DFT results

We ran MS0 on Ta2NbC2Si (I4mm) (using the Ta2VC2Si cell parameters) and found that its mean density of states in a window of roughly ±0.2 eV centred on E_F is 0.220 states/eV per atom.
In experiments on SnSe (Fm-3m), the volume is 27.27 Å³/atom (diffraction). We ran rVV10 on rock-salt SnSe and found that its average volume per atom is 28.6 Å^3/atom.
When Sr2Ge4Te5S (C2/m) is calculated with r²SCAN+rVV10, the computed electronic band gap is 0.96 eV.
When Hf2SnSe4Te2 (P3m1) is calculated with rev-vdW-DF2, the average volume per atom is 27.8 Å^3/atom.
We ran PET-OMat-S (machine-learned potential) on Pr2Co3CuB4 (praseodymium cobalt copper boride) (C222) and found that its average volume per atom is 13.1 Å^3/atom.
When Ca4AsSeSCl (I-4m2) is calculated with B3LYP, the computed direct band gap is 2.669 eV.
When ordered NaCaP0.5As0.5 (P4mm) is calculated with r²SCANh, the computed electronic band gap is 2.12 eV.
When LiAg3I4 (lithium silver iodide) (I-42m) (+2% equibiaxial strain in (001)) is calculated with PBEsol, the ΔE vs. the undeformed cell is 1.331 meV/atom and the average in-plane stress (tensile positive) is 0.322 GPa.
When RbNa2CuO2 (I4/mmm) is calculated with TASK (remark: doubtful), the electron effective mass m* is 0.86 mₑ.
When Ca2ScO3 (Immm) is calculated with HSE06 (remark: without LO-TO splitting), the top zone-centre optical mode is 432 cm^-1.
When RaS (P63/mmc) is calculated with HISS, the computed electronic band gap is 3.36 eV.
When orthorhombic SrCuO2 ((010) plane strained biaxially by -3%, remaining dimensions unchanged) is calculated with HSE06 (remark: doubtful: a missing or small moment may come from starting with too little spin, or none), the mean density of states in a window of roughly ±0.2 eV centred on E_F is 0.127 states/eV per atom.
When the Hf-Nb-Zn-In compound HfNbZnIn (P4mm) is calculated with HSE06, the bulk modulus B_0 is 125 GPa.
When Cs2CdZrO4 (cesium cadmium zirconium oxide) (I-4) is calculated with LDA, the electron effective mass m* is 0.50 mₑ.
When Ti2VMo2 (R-3m) is calculated with HSE06 (remark: without LO-TO splitting), the top zone-centre optical mode is 264 cm^-1.
When SrInF6 (Fm-3m) (on the lattice of CaInF6) is calculated with r²SCAN+D3(BJ), the mean density of states in a window of roughly ±0.2 eV centred on E_F is 1.783 states/eV per atom.